Simulation summary

Calculations on LaVO4 (P21/c) with BLYP yield a highest Γ-point phonon frequency including LO-TO splitting of 887 1/cm.
With vdW-DF3-opt2, we obtain for CdI2-type germanium(II) iodide (P-3m1, No. 164) a ΔH_f of -0.3 eV/atom. In the lab, it shows a formation enthalpy of -77.83 kJ/mol, or -0.2689 eV/atom (powder, 298 K, solution calorimetry).